Calculated properties

Compound, Symmetry, System, observed, Theory, Remark, Result
hexagonal CsAcTe₂, P6₃/mmc, -, -, HSE06, -, V/N 46.3 Å^3/atom
Sn2VS4Te2, Cm, -, -, r2SCAN+SOC, -, mean density of states in a window of roughly ±0.2 eV centred on EF 0.328 states/eV per atom
GaAl3As4, R3m, -2% biaxial strain in the (0001) plane, -, PBEsol, -, total (electronic + ionic) dielectric constant 12.2
monoclinic Zn₅SeTe₄, Cm, +3% [001] uniaxial strain, -, LDA, -, computed lowest direct bandgap 0.715 eV
tetragonal LuSb₂O₄Cl, P4/mmm, -, -, WC, -, V/N 14.9 Å^3/atom
trigonal Ga₃As₂Sb, P3̄m1, -, -, r2SCAN, -, formation enthalpy -0.02 eV atom⁻¹
Pb, Pm-3n, -, -, LDA, "doubtful: the k-mesh, or the interpolation on it, may be too coarse", mean density of states in a window of roughly ±0.2 eV centred on EF 0.653 states/eV per atom
orthorhombic lithium gallium diselenide, Pccm, -, -, r2SCAN+D3(BJ), -, formation enthalpy -0.95 eV atom⁻¹
NbPt3, Pm-3m, -, NbPt3 (P21/m): volume 15.35 Å³/atom (diffraction), PET-OMat-S (machine-learned potential), -, V/N 16.0 Å^3/atom
tetragonal Au₅Li₄, I4/mmm, -, -, r2SCAN, -, unit-cell parameter a 8.492 Å; density 11.48 g/cc
tetragonal KCuSe, P4/nmm, -, -, r2SCAN, -, "density 4.401 g/cc; ⟨dNN⟩ 2.783 Å; unit-cell parameter a 4.297 Å; c-axis length 7.422 Å; ⟨dNN⟩ (Cu site, 4-fold coordination) 2.558 Å"
monoclinic Al₇P₆Sb, Cm, P = 1 GPa, -, r2SCAN, -, V/N 21.3 Å^3/atom
Hf4NbC4, I4/m, -, -, PET-MAD-S 1.6 (machine-learned potential), -, bulk modulus 189 GPa
monoclinic Nb₆Cr, C2/m, -, -, PBEsol, -, V/N 16.6 Å^3/atom
rhombohedral RuCu₃Al₃, R3m, -, -, vdW-DF2, -, V/N 14.8 Å^3/atom
monoclinic MgHgZn₂S₃Se, Cm, -, -, PET-OMat-S (machine-learned potential), without LO-TO splitting, highest optical phonon frequency at Γ 328 cm^-1
C10H8N2O2Se, P-1, -, -, r2SCAN+D3(BJ), -, formation enthalpy -0.05 eV atom⁻¹
cubic SrCdYTaO₆, F4̄3m, -, -, SCAN, -, hole effective mass (harmonic mean over directions) 0.604 m_0
tetragonal SiGeO₄, I4̄, -, -, optPBE-vdW, -, 50th-percentile optical transition energy 11.57 eV
LaCr2SiGeC, P4mm, -, -, WC, doubtful: it includes the strain energy of another functional's geometry, formation enthalpy -0.43 eV atom⁻¹
monoclinic trizinc diantimonide, C2/m, "(010)-plane biaxial strain: +2.4%, cell clamped out of plane", -, r2SCAN, -, ⟨dNN⟩ 2.590 Å; minimum first-shell distance around Sb 2.600 Å; longest Sb bond length in the first coordination shell 3.662 Å
hexagonal Ba₃As₂Bi, P6̄2m, -, -, PET-OMat-S+D3(BJ) (machine-learned potential), -, frequency of the lowest Γ-point optical mode (negative values denote imaginary frequencies) 16.32 cm^-1
trigonal SrRhO₆I, P312, -, -, SevenNet-0+D3(BJ) (machine-learned potential), -, frequency of the lowest Γ-point optical mode (negative values denote imaginary frequencies) 112.9 cm^-1
bixbyite diindium trioxide, Ia3̄, "(111) biaxial strain, ε = +1.5%", unstrained In2O3 (Ia-3): band gap 2.6 eV, vdW-DF2, -, computed lowest direct bandgap 1.008 eV